{"formula": "ordered Zr0.25Ti1.75N", "sg": "No. 38", "case": "-1% uniaxial strain along [001]", "xc": "DFT-PBE", "frequency of the lowest Γ-point optical mode (negative values denote imaginary frequencies) [cm⁻¹]": 71.72}
{"formula": "anatase-type SnO2", "xc": "DFT-PBE", "frequency of the lowest Γ-point optical mode (negative values denote imaginary frequencies) [cm⁻¹]": 140.6, "mean high-frequency relative permittivity": 4.311, "n_avg (long-wavelength limit, mean over directions)": 2.076, "lab value": "SnO2 (P42/mnm): electronic permittivity = 4.05 (average over crystal directions); SnO2 (rutile, P42/mnm): refractive index = 2 (approximate)"}
{"formula": "F4 Mg1 Mn1", "sg": "No. 65", "xc": "PET-OMat-S (machine-learned potential)", "frequency of the lowest Γ-point optical mode (negative values denote imaginary frequencies) [cm⁻¹]": 40.79}
{"formula": "CdI2-type MgI2", "sg": "No. 164", "case": "+1.2% biaxial strain in the (0001) plane", "xc": "CHGNet 0.3.0+D3(BJ) (machine-learned potential)", "frequency of the lowest Γ-point optical mode (negative values denote imaginary frequencies) [cm⁻¹]": 44.84}